Formula	Symmetry	Theory	Remark	Result	experimental value
IrCo2Ag	#123	PET-OMat-S (machine-learned potential)	-	Hill shear modulus 68.73 GPa; Hill Young's modulus EH 182.4 GPa; C11 246.2 GPa; C12 132.5 GPa; C13 153.0 GPa; C33 210.0 GPa	-
BeZn3S4	#156	PET-MAD-S 1.6+D3(BJ) (machine-learned potential)	-	Hill shear modulus 38.64 GPa; Hill Young's modulus EH 100.2 GPa; C11 132.2 GPa; C12 59.36 GPa; C13 45.47 GPa; C33 173.3 GPa	-
Hg2SSe	#8	PET-OMAD-S (machine-learned potential)	-	Hill shear modulus 12.98 GPa; Hill Young's modulus EH 35.98 GPa; ν_VRH 0.386; longitudinal wave velocity of the polycrystalline aggregate 2.980 km/s; transverse wave speed cT in a polycrystalline solid 1.284 km/s; Debye temperature (elastic) 144.0 K	-
Si2SnGe	#115	LDA	-	Hill shear modulus 46.40 GPa; Hill Young's modulus EH 114.3 GPa; C11 138.1 GPa; C12 26.23 GPa; C13 48.36 GPa	-
KLaZr2O6	#123	MACE-MPA-0 (machine-learned potential)	-	Hill shear modulus 79.35 GPa; Hill Young's modulus EH 205.0 GPa; C11 291.9 GPa; C12 82.65 GPa; C13 99.61 GPa; C33 334.3 GPa	-
ZnTe	#160	bond-order (force field)	-	Hill shear modulus 20.99 GPa; Hill Young's modulus EH 56.23 GPa; ΔE relative to the WZ phase -0.26 meV atom⁻¹; ν_VRH 0.339; longitudinal wave velocity of the polycrystalline aggregate 3.841 km/s; transverse wave speed cT in a polycrystalline solid 1.894 km/s	ZnTe (F-43m): shear modulus 23.4 GPa, Young's modulus 61.1 GPa, Poisson's ratio 0.3, longitudinal speed of sound 3.8 km/s (298 K)
cubic perovskite PbZrO3	-	optB88-vdW	-	Hill shear modulus 81.56 GPa; Hill Young's modulus EH 209.8 GPa; C11 313.5 GPa; C12 88.19 GPa; C44 65.56 GPa	C11 180.3 GPa (cubic perovskite, single crystal, paraelectric phase, softened close to the antiferroelectric transition temperature, Brillouin light scattering), C44 71.3 GPa (cubic perovskite, single crystal, paraelectric phase, about 151 K above the antiferroelectric transition, Brillouin light scattering)
In5PAs2Sb2	#160	PET-OMat-S (machine-learned potential)	-	Hill shear modulus 21.18 GPa; Hill Young's modulus EH 54.61 GPa; C11 73.72 GPa; C12 28.48 GPa; C13 25.08 GPa; C33 83.55 GPa	-
AlInSiGeO7	#1	MACE-MPA-0 (machine-learned potential)	-	Hill shear modulus 67.15 GPa; Hill Young's modulus EH 175.6 GPa	-
Ta3B2Si	#164	PET-OMAD-S (machine-learned potential)	-	Hill shear modulus 63.26 GPa; Hill Young's modulus EH 170.9 GPa; C11 296.2 GPa; C12 131.2 GPa; C13 169.9 GPa; C33 205.2 GPa	-
CsKTe	#216	PET-OMAD-S+D3(BJ) (machine-learned potential)	-	Hill shear modulus 4.37 GPa; Hill Young's modulus EH 11.85 GPa; C11 21.01 GPa; C12 10.10 GPa; C44 3.76 GPa	-
LiHg5O3F5	#160	SevenNet-0 (machine-learned potential)	-	Hill shear modulus 8.13 GPa; Hill Young's modulus EH 23.12 GPa; C11 64.82 GPa; C12 49.48 GPa; C13 38.28 GPa; C33 66.80 GPa	-
In3Na5O4	#12	SevenNet-0 (machine-learned potential)	-	Hill shear modulus 19.23 GPa; Hill Young's modulus EH 49.65 GPa; ν_VRH 0.291; longitudinal wave velocity of the polycrystalline aggregate 4.011 km/s; transverse wave speed cT in a polycrystalline solid 2.178 km/s; Debye temperature (elastic) 276.7 K	-
Sn2CdSeTe2	P3m1	PBE	-	Hill shear modulus 17.52 GPa; Hill Young's modulus EH 46.13 GPa; C11 61.40 GPa; C12 23.34 GPa; C13 36.65 GPa; C33 65.35 GPa	-
Fe3Co3Pd2Ni4	#8	SevenNet-l3i5 (machine-learned potential)	-	Hill shear modulus 73.14 GPa; Hill Young's modulus EH 193.2 GPa; ν_VRH 0.321; longitudinal wave velocity of the polycrystalline aggregate 5.407 km/s; transverse wave speed cT in a polycrystalline solid 2.778 km/s; Debye temperature (elastic) 409.6 K	-
CdZn3O4	Cm	SevenNet-0 (machine-learned potential)	-	Hill shear modulus 31.93 GPa; Hill Young's modulus EH 88.09 GPa; ν_VRH 0.379; longitudinal wave velocity of the polycrystalline aggregate 5.349 km/s; transverse wave speed cT in a polycrystalline solid 2.359 km/s; Debye temperature (elastic) 333.2 K	-
La2ScInO6	#14	PBEsol	-	Hill shear modulus 69.98 GPa; Hill Young's modulus EH 183.4 GPa	-
CaAl2ZrO6	#123	MACE-MPA-0 (machine-learned potential)	-	Hill shear modulus 128.6 GPa; Hill Young's modulus EH 314.5 GPa; C11 344.4 GPa; C12 117.4 GPa; C13 104.6 GPa; C33 357.3 GPa	-
CrRu3Si4	#146	PET-OMat-S (machine-learned potential)	-	Hill shear modulus 92.96 GPa; Hill Young's modulus EH 240.2 GPa; C11 348.9 GPa; C12 135.6 GPa; C13 106.2 GPa; C33 339.4 GPa	-
Hf2Zr2CN3	#166	PET-OMat-S (machine-learned potential)	-	Hill shear modulus 144.8 GPa; Hill Young's modulus EH 359.6 GPa; C11 422.8 GPa; C12 131.3 GPa; C13 147.0 GPa; C33 391.1 GPa	-
Sc2FeO3S	#187	PET-OMat-S (machine-learned potential)	doubtful: it relaxed to a cell whose proportions differ from the given one's by over 8%	Hill shear modulus 25.07 GPa; Hill Young's modulus EH 63.30 GPa; C11 219.9 GPa; C12 110.7 GPa; C13 0.49 GPa; C33 14.63 GPa	-
Hf3Ti2Si3	#193	PET-OMAD-S (machine-learned potential)	-	Hill shear modulus 76.38 GPa; Hill Young's modulus EH 192.0 GPa; C11 256.4 GPa; C12 118.9 GPa; C13 46.12 GPa; C33 258.4 GPa	-
Ge3S2Se	#10	PET-OMat-S (machine-learned potential)	-	Hill shear modulus 33.75 GPa; Hill Young's modulus EH 85.37 GPa; ν_VRH 0.265; longitudinal wave velocity of the polycrystalline aggregate 4.713 km/s; transverse wave speed cT in a polycrystalline solid 2.665 km/s; Debye temperature (elastic) 319.7 K	-
InGaSb2	#156	PET-OMAD-S (machine-learned potential)	-	Hill shear modulus 21.38 GPa; Hill Young's modulus EH 55.15 GPa; C11 72.20 GPa; C12 31.81 GPa; C13 24.41 GPa; C33 88.30 GPa	-
Y2Sc3Al2N7	R3m	PET-MAD-S 1.6+D3(BJ) (machine-learned potential)	-	Hill shear modulus 143.1 GPa; Hill Young's modulus EH 345.0 GPa; C11 377.2 GPa; C12 123.3 GPa; C13 76.77 GPa; C33 447.4 GPa	-
cubic ZnSe	-	rev-vdW-DF2	-	Hill shear modulus 25.74 GPa; Hill Young's modulus EH 67.40 GPa; ν_VRH 0.309; longitudinal wave velocity of the polycrystalline aggregate 4.278 km/s; transverse wave speed cT in a polycrystalline solid 2.248 km/s	shear modulus 29.1 GPa, Young's modulus 70.97 GPa, Poisson's ratio 0.28 (sphalerite, CVD material), longitudinal speed of sound 4.58 km/s, transverse speed of sound 2.46 km/s
YLuAl2O6	#14	SevenNet-l3i5 (machine-learned potential)	-	Hill shear modulus 61.63 GPa; Hill Young's modulus EH 160.2 GPa; ν_VRH 0.299; longitudinal wave velocity of the polycrystalline aggregate 6.185 km/s; transverse wave speed cT in a polycrystalline solid 3.310 km/s; Debye temperature (elastic) 477.9 K	-
Na3Bi	Fm-3m	PET-OMat-S (machine-learned potential)	-	Hill shear modulus 7.58 GPa; Hill Young's modulus EH 20.06 GPa; C11 20.70 GPa; C12 17.90 GPa; C44 19.10 GPa; ν_VRH 0.323	-
Ni3Cu3In2	Pmm2	PET-OMat-S (machine-learned potential)	-	Hill shear modulus 44.53 GPa; Hill Young's modulus EH 120.4 GPa; ν_VRH 0.352; longitudinal wave velocity of the polycrystalline aggregate 4.624 km/s; transverse wave speed cT in a polycrystalline solid 2.210 km/s; Debye temperature (elastic) 310.2 K	-
LuIn2GaO6	#146	PBE	-	Hill shear modulus 60.95 GPa; Hill Young's modulus EH 161.4 GPa; C11 266.4 GPa; C12 138.8 GPa; C13 95.57 GPa; C33 207.1 GPa	-
In4GaAlN6	#156	PET-OMat-S (machine-learned potential)	-	Hill shear modulus 66.13 GPa; Hill Young's modulus EH 170.3 GPa; C11 222.9 GPa; C12 89.67 GPa; C13 78.97 GPa; C33 262.6 GPa	-
YScGaN3	#156	SevenNet-l3i5 (machine-learned potential)	-	Hill shear modulus 74.61 GPa; Hill Young's modulus EH 197.5 GPa; C11 305.5 GPa; C12 145.4 GPa; C13 108.9 GPa; C33 342.1 GPa	-